First-principles data

## YSc2N3 in Immm, at 4 GPa
PET-OMAD-S (machine-learned potential) results
remark: without LO-TO splitting
highest-frequency Γ mode without LO–TO splitting: 565 1/cm

## ordered Sn0.5Si0.5O2 in Cmmm, constrained to the TiSiO4 lattice
GGA-PBE results
remark: without LO-TO splitting
highest-frequency Γ mode without LO–TO splitting: 906 1/cm

## NbTi3Si4 in Pmmm
PET-MAD-S 1.6 (machine-learned potential) results
remark: without LO-TO splitting
highest-frequency Γ mode without LO–TO splitting: 405 1/cm

## germanium (Ge)
PET-MAD-S 1.6 (machine-learned potential) results
remark: without LO-TO splitting
highest-frequency Γ mode without LO–TO splitting: 286 1/cm
lab value: highest zone-centre phonon 301 cm⁻¹ (diamond type, Raman scattering)

## zinc aluminate (ZnAl2O4), two-dimensional structure
GGA-PBEsol results
remark: without LO-TO splitting
highest-frequency Γ mode without LO–TO splitting: 951 1/cm

## MoSSe in P-6m2, +2% (0001) biaxial strain, out-of-plane dimension fixed
DFT-LDA results
remark: without LO-TO splitting
highest-frequency Γ mode without LO–TO splitting: 452 1/cm
lab value: MoSSe (Janus 2H-type monolayer, P3m1): highest zone-centre phonon 444 cm⁻¹ (monolayer, 10 K, Raman)

## tungsten disulphide (WS2) in P6_3/mmc, +2% (0001) biaxial strain, out-of-plane dimension fixed
PBE+D3(BJ) results
remark: without LO-TO splitting
highest-frequency Γ mode without LO–TO splitting: 428 1/cm
lab value: unstrained WS2 (P63/mmc): highest zone-centre phonon 438.3 cm⁻¹ (powder, 300 K, infrared reflectance)

## titanium mononitride (TiN), constrained to the TiC lattice
r²SCAN results
remark: without LO-TO splitting
highest-frequency Γ mode without LO–TO splitting: 452 1/cm

## orthorhombic arsenic
PBE+D3(BJ) results
remark: without LO-TO splitting
highest-frequency Γ mode without LO–TO splitting: 252 1/cm
lab value: highest zone-centre phonon 257.9 cm⁻¹ (orthorhombic black-phosphorus type, polarised Raman spectroscopy)

## alpha-trisilicon tetranitride in P31c, (0001) in-plane biaxial strain of -1.6%
GGA-PBEsol results
remark: without LO-TO splitting
highest-frequency Γ mode without LO–TO splitting: 1038 1/cm
lab value: unstrained Si3N4 (P31c): highest zone-centre phonon 1034 cm⁻¹ (powder, Raman spectroscopy at room temperature)

## K2TaNbO6 in Pm
PET-MAD-S 1.6 (machine-learned potential) results
remark: without LO-TO splitting
highest-frequency Γ mode without LO–TO splitting: 771 1/cm

## SnGeSSe in R3m
DFT-LDA results
remark: without LO-TO splitting
highest-frequency Γ mode without LO–TO splitting: 213 1/cm

## In2AlN3 in Imm2
GGA-PBEsol results
remark: without LO-TO splitting
highest-frequency Γ mode without LO–TO splitting: 671 1/cm

## Mg2SnSiN4 in Pc
MACE-MPA-0 (machine-learned potential) results
remark: without LO-TO splitting
highest-frequency Γ mode without LO–TO splitting: 740 1/cm

## GaAl2As2Bi in P3m1
DFT-LDA results
remark: without LO-TO splitting
highest-frequency Γ mode without LO–TO splitting: 366 1/cm

## CuMn2InTe4 in I-42m
MACE-MPA-0 (machine-learned potential) results
remark: without LO-TO splitting
highest-frequency Γ mode without LO–TO splitting: 173 1/cm

## Cs2AgYCl6 in Fm-3m, on the lattice of Cs2NaYCl6
GGA-PBEsol results
remark: without LO-TO splitting
highest-frequency Γ mode without LO–TO splitting: 284 1/cm

## aluminium niobate (AlNbO4) in P-4m2
r²SCAN results
remark: without LO-TO splitting
highest-frequency Γ mode without LO–TO splitting: 744 1/cm

## In2GaSb3 in Imm2
GGA-PBEsol results
remark: without LO-TO splitting
highest-frequency Γ mode without LO–TO splitting: 204 1/cm

## stannous oxide (SnO), two-dimensional structure, ε_biax = +2% in plane
GGA-PBE results
remark: without LO-TO splitting
highest-frequency Γ mode without LO–TO splitting: 485 1/cm

## MnB2 in P6/mmm
MACE-MPA-0 (machine-learned potential) results
remark: not the ground state; without LO-TO splitting
highest-frequency Γ mode without LO–TO splitting: 869 1/cm

## LaScAl2O6 in P4/mmm
SevenNet-l3i5 (machine-learned potential) results
remark: without LO-TO splitting
highest-frequency Γ mode without LO–TO splitting: 882 1/cm

## Sc3AlO6 in R3
MACE-MPA-0 (machine-learned potential) results
remark: without LO-TO splitting
highest-frequency Γ mode without LO–TO splitting: 642 1/cm

## PbSi5C6 in P3m1
GFN1-xTB (tight binding) results
remark: without LO-TO splitting
highest-frequency Γ mode without LO–TO splitting: 871 1/cm

## GdYN2 in P-6m2, external pressure of 15 GPa
GGA-PBEsol results
remark: without LO-TO splitting
highest-frequency Γ mode without LO–TO splitting: 489 1/cm

## In4AuSb5 in R3m
PET-OMat-S (machine-learned potential) results
remark: without LO-TO splitting
highest-frequency Γ mode without LO–TO splitting: 164 1/cm

## divanadium nitride (V2N) in I4_1/amd
SevenNet-l3i5 (machine-learned potential) results
remark: without LO-TO splitting
highest-frequency Γ mode without LO–TO splitting: 634 1/cm

## CuIn2AsS2 in I-4m2, constrained to the CuIn2SbS2 lattice
PBE+D3(BJ) results
remark: doubtful: differences from other cells or methods may come from unequal k-meshes, smearings or other settings; without LO-TO splitting
highest-frequency Γ mode without LO–TO splitting: 273 1/cm

## C11b niobium disilicide, +1% (001) biaxial strain, out-of-plane dimension fixed
PET-OMat-S (machine-learned potential) results
remark: without LO-TO splitting
highest-frequency Γ mode without LO–TO splitting: 325 1/cm

## InGa3N4 in P-4m2, +2.4% biaxial strain in the (001) plane
SevenNet-l3i5 (machine-learned potential) results
remark: without LO-TO splitting
highest-frequency Γ mode without LO–TO splitting: 611 1/cm

## rhombohedral caesium germanium chloride, (0001) in-plane biaxial strain of -1.5%
GGA-PBE results
remark: without LO-TO splitting
highest-frequency Γ mode without LO–TO splitting: 225 1/cm
lab value: unstrained CsGeCl3 (R3m): highest zone-centre phonon 237 cm⁻¹ (powder, unpolarised Raman)

## HfWO5 in Pmn2_1
PET-MAD-S 1.6 (machine-learned potential) results
remark: without LO-TO splitting
highest-frequency Γ mode without LO–TO splitting: 985 1/cm